{"compound": "tetragonal bismuth oxyiodide", "space_group": "P4/nmm", "experiment": "a = 3.984, c = 9.128 Å (tetragonal)", "method": "HSE06", "remark": "it relaxed far from the starting structure", "lattice parameter along the a axis [angstrom]": 3.982, "c [angstrom]": 11.089}
{"compound": "1T-nickel ditelluride", "space_group": "P-3m1", "experiment": "a = 3.854 Å (CdI2 type)", "method": "HSEsol", "lattice parameter along the a axis [angstrom]": 3.821, "c [angstrom]": 5.203}
{"compound": "pyrochlore neodymium zirconate", "method": "r2SCAN+rVV10", "remark": "the highest polar mode's", "TO phonon wavenumber at the Brillouin zone centre [cm^-1]": 503}
{"compound": "α-SnSe", "space_group": "Pnma", "experiment": "SnSe (Fm-3m): volume = 27.27 Å³/atom (diffraction)", "method": "HSE06", "volume per atom [Å³ per atom]": 27.7}
{"compound": "K2Hg3Sn2S8", "space_group": "Aea2", "experiment": "a = 19.563, b = 9.853, c = 8.467 Å (293 K, diffraction, on the paper's own axes)", "method": "BLYP", "lattice parameter along the a axis [angstrom]": 20.518, "b-axis length [angstrom]": 10.160, "c [angstrom]": 9.517}
{"compound": "layered LiCoO2", "space_group": "R-3m", "experiment": "a = 2.816, c = 14.05 Å (layered α-NaFeO2 type (HT), powder, hydrothermally synthesised, XRD)", "method": "vdW-DF3-opt2", "lattice parameter along the a axis [angstrom]": 2.828, "c [angstrom]": 13.855}
{"compound": "Ba8Sn4S15", "space_group": "Pca21", "experiment": "band gap = 2.31 eV (orthorhombic)", "method": "LDA", "calculated minimum direct band gap [eV]": 1.85}
{"compound": "CsErZnSe3", "space_group": "Cmcm", "experiment": "a = 4.117, b = 15.816, c = 10.857 Å (153 K, diffraction, on the paper's own axes)", "method": "vdW-DF-cx", "lattice parameter along the a axis [angstrom]": 4.083, "b-axis length [angstrom]": 15.749, "c [angstrom]": 10.752}
{"compound": "tetragonal dimanganese antimonide", "space_group": "P4/nmm", "experiment": "a = 4.088 Å (tetragonal)", "method": "r2SCAN+rVV10", "lattice parameter along the a axis [angstrom]": 4.096, "c [angstrom]": 6.541}
{"compound": "fluorite europium(II) fluoride", "method": "rev-vdW-DF2", "remark": "without LO-TO splitting", "highest-frequency Γ mode without LO–TO splitting [cm^-1]": 278}
{"compound": "rock-salt KBr", "space_group": "Fm-3m", "experiment": "KBr (Fm-3m): highest zone-centre phonon = 115 cm⁻¹ (film, far-infrared transmission)", "method": "optB86b-vdW", "remark": "without LO-TO splitting", "highest-frequency Γ mode without LO–TO splitting [cm^-1]": 120}
{"compound": "α-ferric oxide", "experiment": "shear modulus = 92.8 GPa (hematite, 298 K), Young's modulus = 228 GPa (298 K), Poisson's ratio = 0.311 (298 K), C11 = 355.9 GPa (single crystal, 298 K, ultrasonic)", "method": "revPBE", "aggregate shear modulus [GPa]": 64.3, "Young's modulus (isotropic average) [GPa]": 170, "Poisson coefficient ν in the isotropic approximation": 0.326, "c11 [GPa]": 273, "c12 [GPa]": 132, "c13 [GPa]": 103}